Simulation summary

PdCu4Zn4 (I4/mmm, no. 139); r²SCAN; 4d-projected electron count per Pd site in the occupied bands 9.6; band center ε_4d − E_F of occupied Pd states -3.46 eV; 3d-projected electron count per Cu site in the occupied bands 9.8; band center ε_3d − E_F of occupied Cu states -3.19 eV; 3d-projected electron count per Zn site in the occupied bands 10; band center ε_3d − E_F of occupied Zn states -7.78 eV
cerussite (lead(II) carbonate); r²SCAN; bulk modulus 66 GPa [measured: bulk modulus 63 GPa (powder, high-pressure X-ray diffraction)]
Zr4AuC2 (Cmcm, no. 63); r²SCAN; average interband contribution to Im(ε) in the 800–2500 nm range 32
C15 HfCo2 (Fd-3m); r²SCAN + SOC; spin magnetization 0.58 T
C8H3B2Br4MnO3 (P-1, no. 2); r²SCAN+rVV10; effective mass of electrons at an angle of 13° to [10−1] 6.9 m₀; effective mass of electrons at an angle of 20° to [1−11] 10 m₀; effective electron mass at 15° to the b* axis 22 m₀
TmCd3 (Cmcm, no. 63); r²SCAN; Tm 5d contribution to N(E_F) in states per eV per Tm atom 0.92; Cd 4d contribution to N(E_F) in states per eV per Cd atom 0.009
Fr2KCmF6 (I4/m, no. 87); r²SCAN; m*_DOS (electrons) 0.27 m₀; conduction band effective density of states N_c at 300 K 3.4e+18 cm^-3; E(next same-spin CB) − E(lowest CB) 1.79 eV; energy separation to the opposite-spin conduction band minimum 0.12 eV; m_h* (DOS) 34 m₀; effective DOS N_v (T = 300 K) 5.1e+21 cm^-3
C13H11NO4 (P-1, no. 2); r²SCAN+rVV10; energy above the convex hull 227 meV per atom; cohesive energy E_c 5.17 eV/atom; mass per unit volume 1.53 g/cm3
Pt2RhIn (I-4m2, no. 119); r²SCAN; reflectance (λ = 450 nm) 59 %; reflectance (λ = 550 nm) 64 %; reflectance (λ = 633 nm) 61 %; reflectance (λ = 650 nm) 60 %
Sr4CaSi3 (I4/mcm); r²SCAN; Ca quadrupolar coupling magnitude 4.84 MHz; highest-frequency Ca NQR line 1.04 MHz
Ca2Co2O5 (Pbcm); r²SCAN+U; V/N 12 Å3/atom [measured: volume 11.94 Å³/atom (100 K, diffraction)]
Ta2Rh3Ir3 (Pmmm, no. 47); r²SCAN; C44 236 GPa; C55 240 GPa; C66 234 GPa
Zr5Bi (P-62m, no. 189); r²SCAN; density of states at the Fermi level with spin-orbit coupling 1.08 per eV per atom
Rb2PbMgCl6 (Fm-3m, no. 225); r²SCAN+rVV10; CBM effective mass 0.50 m₀
La2Ni2Zn (Cmmm, no. 65); r²SCAN; plasma energy ħω_p 3.82 eV; root-mean-square Fermi velocity 3.88 ×10⁵ m/s; electrical resistivity times electron MFP 14.1 ×10⁻¹⁶ Ω m²; lowest plasma frequency ω_p 2.90 eV; largest principal plasma frequency 4.22 eV; ρ × λ (best axis) 12.0 ×10⁻¹⁶ Ω m²
La5SbTe5 (C2/m, no. 12); r²SCAN+rVV10; C46 -0.3 GPa